First-principles data

Cu3GeS4 (space group I-42m) by LDA → atomic volume 17.2 Å3/atom [measured: Cu3GeS4 (C2/c): volume = 28.57 Å³/atom (296 K, diffraction)]
InGa4As5 (space group I-4m2) by HSE06 → theoretical energy band gap 1.03 eV [measured: Ga0.8In0.2As (alloy, F-43m): band gap = 1.13 eV (film, 300 K, direct, epitaxial single crystal on (100) GaAs, n = 1e17 to 1e18 cm-3, electroreflectance)]
Si2SeO3 (space group C2) by LDA (remark: doubtful: it includes the strain energy of another functional's geometry) → ΔHf -2.28 eV/atom
hcp Pb (space group P63/mmc) by HSE06 → electronic DOS in a window of about ±0.2 eV centered on the Fermi energy 0.475 states/eV per atom, avg. Fermi velocity vF 13.31 10⁵ m/s
ZnCdMgS3 (space group P3m1), -1.2% (0001) biaxial strain by PBEsol → E_strain 2.439 meV atom⁻¹, mean biaxial stress (tension positive) -1.338 GPa
LaCuAlSi2 (space group I-4m2) by MACE-MPA-0 (machine-learned potential) → ΔHf -0.51 eV/atom
ZnPtC4N4 (space group P42/mcm) by r2SCAN → static relative permittivity 3.4
ZnRhRuV (space group F-43m) by BLYP → electronic DOS in a window of about ±0.2 eV centered on the Fermi energy 0.384 states/eV per atom, avg. Fermi velocity vF 2.272 10⁵ m/s
In2Co (space group P4/mmm) by SevenNet-0 (machine-learned potential) → atomic volume 19.7 Å3/atom [measured: In2Co (Fddd): volume = 18.46 Å³/atom (diffraction)]
MnFeSe2 (space group P-4m2) by r²SCAN-L → net magnetization 0.95 Bohr magnetons per atom
CdCu2SiSe2Te2 (space group Fmm2), using the Cu2ZnSiSe2Te2 cell parameters by r2SCAN → theoretical energy band gap 0.74 eV
Pd2CsH (space group Fd-3m) by PBEsol (remark: doubtful) → hole effective mass (harmonic mean over directions) 0.652 m_e
Sn7Ge3Si2 (space group P3m1) by optPBE-vdW → ΔHf 0.10 eV/atom
B-Ta2O5 (space group C2/c), at 9 GPa by r²SCAN+rVV10+SOC → theoretical energy band gap 3.83 eV [measured: Ta2O5 (phase not stated): band gap = 4.0 eV (n-type)]
Hf3GeSn2 (space group P3m1) by HSE03 → atomic volume 25.1 Å3/atom
Mg3ZnO4 (space group P3m1), +1.5% biaxial strain in the (0001) plane by r2SCAN → average κL at 300 K 38.68 W/mK, κL perpendicular to c at 300 K 47.95 W/mK, c-axis component of the lattice thermal conductivity tensor at 300 K 20.13 W/mK, average lattice thermal conductivity of the isotopically pure crystal at 300 K 41.76 W/mK
MnTiF6 (space group Fm-3m), +2% uniaxial strain along [111] by r²SCAN+SOC → theoretical energy band gap 2.09 eV
wurtzite boron phosphide (space group P63mc) by PBEsol → frequency of the highest optical mode at Γ in the computed cell 808.0 1/cm
ordered SrS0.25Se0.75 (space group P4/mmm) by PET-OMAD-S (machine-learned potential) → arithmetic mean of the Voigt and Reuss shear moduli 28.53 GPa, Young's modulus (Voigt–Reuss–Hill average) 71.23 GPa, elastic constant C11 83.05 GPa, elastic constant C12 41.60 GPa, elastic constant C13 16.71 GPa, elastic constant C33 108.2 GPa
Mo3NbTi4C4 (space group R3m) by PBEsol (remark: doubtful: the cell is unstable against strain in DFT) → elastic constant C11 260.6 GPa, elastic constant C12 189.1 GPa, elastic constant C13 165.5 GPa, elastic constant C33 281.7 GPa, elastic constant C44 -3.77 GPa
ordered ZnSe0.5Te0.5 (space group P3m1) by Stillinger-Weber (force field) → atomic volume 25.6 Å3/atom
palladium ditelluride (space group P-3m1) by rev-vdW-DF2 → electronic DOS in a window of about ±0.2 eV centered on the Fermi energy 0.505 states/eV per atom, avg. Fermi velocity vF 6.482 10⁵ m/s
manganese aluminum boride MAB phase, uniaxial strain ε = +2% along [100] by r2SCAN → longest Mn bond length in the first coordination shell 2.145 Å, mean transverse normal strain -0.611 %
Ta3Pt (space group Pm-3n) by HSE06 → incompressibility 245 GPa
GaAlTa8Ge2 (space group P422), -2.4% (001) biaxial strain by PBEsol → atomic volume 16.1 Å3/atom
K2Cd2OSe2 (space group C2/m), +1.5% biaxial strain in the (010) plane by r2SCAN → atomic volume 26.0 Å3/atom
CdLiPS4 (space group I-4) by WC → atomic volume 23.1 Å3/atom
PtTiSi (space group Pnma) by LDA → atomic volume 14.3 Å3/atom
MgSb2 (space group Pna21) by LDA (remark: doubtful: it includes the strain energy of another functional's geometry) → ΔHf -0.08 eV/atom
Cd2GeSe4 (space group I-42m), ε_biax = +2.4% in the (001) plane, all other strains zero by HSE06 → theoretical minimum direct band gap 2.233 eV
ordered HgSe0.5Te0.5 (space group R3m), +4.5% (11-20) biaxial strain by Stillinger-Weber (force field) (remark: without LO-TO splitting) → top zone-centre optical mode 199 1/cm
Au5Sc (space group F-43m) by PBEsol → atomic volume 18.3 Å3/atom